We ran HSE06 hybrid DFT on a (101)-oriented surface of WMo9 (P4/mmm) (thickness t = 9.2 Å) and found that its calculated energy gap is 0.0 eV. When a (10-10)-oriented surface of CuIn6Sb2 (P-62m) (thickness t = 13.6 Å) is calculated with DFT (PBEsol), the calculated energy gap is 0.0 eV. Experiment gives Zr2N2S (P63/mmc) an optical gap of 2.9 eV (film, nanostructure, 99 nm, ellipsometry). When a (11-20)-oriented surface of Zr2N2S (P-3m1) (thickness t = 5.4 Å) is calculated with DFT (PBEsol), the calculated energy gap is 0.8 eV. We ran HSEsol on a (100)-oriented surface of VPd7 (I4/mmm) (thickness t = 3.9 Å) and found that its calculated energy gap is 0.0 eV. We ran HSE06+D3(BJ) on a sheet of Zr4S5SeTe2 (Pm) (1 layer) and found that its calculated energy gap is 0.6 eV. We ran vdW-DF2 on a (11-20)-oriented surface of Zr4AsN2S (P-6m2) (thickness t = 5.1 Å) and found that its calculated energy gap is 0.0 eV. We ran HISS on a (11-20)-oriented surface of potassium hydrogen sulfide (R3m) (thickness t = 12.3 Å) and found that its calculated energy gap is 4.5 eV. We ran r2SCAN meta-GGA on ScAgSnS3 (Cmcm) and found that its calculated energy gap is 0.9 eV. We ran PBE0-1/3 on K2MgSnS4 (I-42m) and found that its calculated energy gap is 5.0 eV. When a (100)-oriented surface of MnZn2N3 (Cmc2_1) (thickness t = 14.1 Å) is calculated with DFT (PBEsol) (remark: not the ground state), the calculated energy gap is 0.0 eV. We ran HSE06+D3(BJ) on SeS3 (P1) and found that its calculated energy gap is 1.8 eV. When bulk VB (Cmcm) is measured, the band gap is 0 eV (metallic, no gap). We ran HSE06 hybrid DFT on a (100)-oriented surface of CrB-type vanadium monoboride (thickness t = 7.5 Å) and found that its calculated energy gap is 0.0 eV. When a sheet of Hf2ZrSnS8 (C2/m) (3 layers) is calculated with HSE12, the calculated energy gap is 2.0 eV. When Si2SO3 (C2) is calculated with revTPSS, the calculated energy gap is 5.0 eV. We ran r2SCAN meta-GGA on a (010)-oriented surface of Ti2PtAl3 (Cmmm) (thickness t = 12.0 Å) and found that its calculated energy gap is 0.0 eV. When a (110)-oriented surface of ZnAl (P4/mmm) (thickness t = 6.0 Å) is calculated with DFT (PBEsol), the calculated energy gap is 0.0 eV. We ran DFT (PBEsol) on a (100)-oriented surface of FrTl2Cl3 (I4/mmm) (thickness t = 7.0 Å) and found that its calculated energy gap is 2.6 eV. When a (111)-oriented surface of Ca8Rh (Fm-3m) (thickness t = 6.4 Å) is calculated with r2SCAN meta-GGA, the calculated energy gap is 0.0 eV. We ran DFT (PBEsol) on a (100)-oriented slab of FeSb2O6 (≈9 Å thick, O → S substitution at the outermost O sites) (remark: doubtful: the gap is so narrow that the bands may be crossed or inverted) and found that its calculated energy gap is 0.1 eV. When Co3Sn4 (R-3m) is calculated with HSE06 hybrid DFT, the calculated energy gap is 0.0 eV. When a (100)-oriented surface of Sn5SSe4 (C2/m) (thickness t = 6.0 Å) is calculated with DFT (PBEsol), the calculated energy gap is 0.5 eV. We ran r2SCAN meta-GGA on a (101)-oriented surface of RhCu4Zn5 (P4/mmm) (thickness t = 8.7 Å) and found that its calculated energy gap is 0.0 eV. When a (010)-oriented surface of La2Mn2CGe2 (C2/m) (thickness t = 8.2 Å) is calculated with HISS, the calculated energy gap is 0.0 eV. We ran HSE06 hybrid DFT on Ba2ZnSeO6 (Fm-3m) and found that its calculated energy gap is 1.4 eV. When Mg3SnSe4 (I-42m) is calculated with MS0, the calculated energy gap is 1.3 eV. When the (11-20) surface of KLi2As (R-3m) (11.0 Å film) is calculated with MS2, the calculated energy gap is 0.7 eV. When a (10-10)-oriented surface of In2Ga4As3Sb3 (P31m) (thickness t = 19.1 Å) is calculated with r2SCAN meta-GGA, the calculated energy gap is 0.6 eV. We ran DFT (PBEsol) on a (10-10)-oriented surface of CaPtGe (P-62m) (thickness t = 18.2 Å) and found that its calculated energy gap is 0.0 eV. In the lab, bulk Bi0.5Y0.5VO4 (alloy, I41/amd) shows a band gap of 2.7 eV (diffuse reflectance onset). When a (100)-oriented surface of YBiV2O8 (I-4m2) (thickness t = 3.6 Å) is calculated with HSE12+SOC, the calculated energy gap is 4.6 eV. When a (10-10)-oriented surface of HfIrIn (P-62m) (thickness t = 22.1 Å) is calculated with r2SCAN meta-GGA, the calculated energy gap is 0.0 eV. We ran HSE06 hybrid DFT on a (100)-oriented slab of TaNb8 (≈10 Å thick, Nb → Hf substitution at the outermost Nb sites) and found that its calculated energy gap is 0.0 eV. We ran r2SCAN meta-GGA on a (001)-oriented surface of Ir2Ni (Pnma) (thickness t = 3.9 Å) and found that its calculated energy gap is 0.0 eV.